Computed values

| crystal | space group | system | method | cell volume per atom [Å^3/atom] | measured |
|---|---|---|---|---|---|
| MoNb | P21/m, No. 11 | - | r2SCAN meta-GGA | 17 | - |
| B2 PdMg | - | +2% (001) biaxial strain | EAM (force field) | 18 | unstrained PdMg (Pm-3m): volume 15.19 Å³/atom (diffraction) |
| stishovite (silicon(IV) oxide) | - | under 4 GPa pressure | GGA-PBEsol | 8 | SiO2 (P42/mnm) at ambient pressure: volume 7.77 Å³/atom (diffraction) |
| zinc blende boron monophosphide | F-43m, No. 216 | -1.2% (001) biaxial strain | GGA-PBEsol | 11 | unstrained BP (F-43m): volume 11.77 Å³/atom (diffraction) |
| B2AsN | P-4m2, No. 115 | - | SCAN | 10 | - |
| MgCdSSe | P3m1, No. 156 | - | MACE-MPA-0+D3(BJ) (machine-learned potential) | 26 | - |
| K2Te | Fm-3m | - | DFT-LDA | 41 | volume 46.50 Å³/atom (diffraction) |
| AlGa2InAs4 | I-42m, No. 121 | - | PET-OMAD-S (machine-learned potential) | 24 | - |
| SiGe | P-3m1 | - | GFN1-xTB (tight binding) | 23 | - |
| ZnMgO2 | P-4m2, No. 115 | +2% (100) biaxial strain | PBE+rVV10L | 12 | - |
| Ti4CN3 | Pm-3m, No. 221 | - | r2SCAN meta-GGA | 10 | - |
| CuAu-ordered AlGaN2 | P-4m2, No. 115 | - | PET-OMat-S (machine-learned potential) | 11 | - |
| cubic BaF2 | Fm-3m | at 5 GPa | LAK | 19 | BaF2 (Fm-3m) at ambient pressure: volume 19.86 Å³/atom (diffraction) |
| WRb3 | Fm-3m, No. 225 | - | GGA-PBEsol | 40 | - |
| 2H-carborundum | P63mc, No. 186 | +1.6% (0001) biaxial strain | GFN1-xTB (tight binding) | 12 | unstrained SiC (P63mc): volume 10.34 Å³/atom (diffraction) |
| magnesium aluminium oxide spinel | - | -3% axial strain in the [001] direction | rigid-ion Morse (force field) | 9 | unstrained MgAl2O4 (Fd-3m): volume 9.42 Å³/atom (diffraction) |